At the r2SCAN meta-GGA level, rhombohedral Ni3Sn2Pb [R32, rhombohedral] shows an atomic volume of 17.6 Å^3/atom.

At the DFT (PBEsol) level, double perovskite Cs2NaYI6 [Fm-3m, cubic] shows a theoretical direct gap Eg,dir of 3.075 eV. As measured, Cs2NaYI6 (P21/c) has an optical gap of 3.65 eV (powder, diffuse reflectance).

According to SevenNet-0 (machine-learned potential), tetragonal TaAsO5 [P4/n, tetragonal] has a Hill shear modulus of 55.10 GPa, an isotropic Young's modulus in the Voigt–Reuss–Hill (VRH) scheme of 129.5 GPa, a single-crystal elastic constant C11 of 167.0 GPa, a single-crystal elastic constant C12 of -19.04 GPa, a single-crystal elastic constant C13 of 40.14 GPa and a single-crystal elastic constant C33 of 147.8 GPa.

At the DFT (PBEsol) level, monoclinic SrTa2O6 [C2/m, monoclinic] ([100], [010] shear strain component = +2.4%) shows an ε(0) of 13.0. In experiments on unstrained SrTa2O6 (phase not stated), the static permittivity is 110.

At the DFT-LDA level, trigonal Pb2BO3Br [P321, trigonal] shows a ΔHf of -1.85 eV/atom.

At the DFT (PBEsol) level, Y2AlGaO4S2 [I4mm] shows an ε(0) of 11.4.

According to r2SCAN meta-GGA, monoclinic AgZnAlS3 [Cm, monoclinic] has an electron effective mass of 0.23 m₀.

At the PET-MAD-S 1.6 (machine-learned potential) level, orthorhombic Ag5Cu [Pmmm, orthorhombic] shows a ΔHf of 0.06 eV/atom.

At the DFT (PBEsol) level, trigonal In3GaB2P6 [P3m1, trigonal] (in the In3GaB2As6 lattice) (remark: without LO-TO splitting) shows a maximum zone-center phonon frequency (no LO-TO splitting) of 675 1/cm.

At the r2SCAN meta-GGA level, triclinic Ag2InAlS2Se2 [P1, triclinic] shows a ΔHf of -0.70 eV/atom.

At the HSE06 hybrid DFT level, KZnAs [P4/nmm] shows a theoretical E_gap of 0.81 eV.

According to optB88-vdW, hexagonal Hf4C2AsTe [P-6m2, hexagonal] has an atomic volume of 16.8 Å^3/atom.